When Sr2CaWO6 (P21/c) is measured, the band gap is 3.51 eV (double perovskite, powder, optical gap quoted from earlier work). LC-ωPBE gives monoclinic Sr2CaWO6 (on the r2SCAN structure) a calculated E_g of 10.1 eV.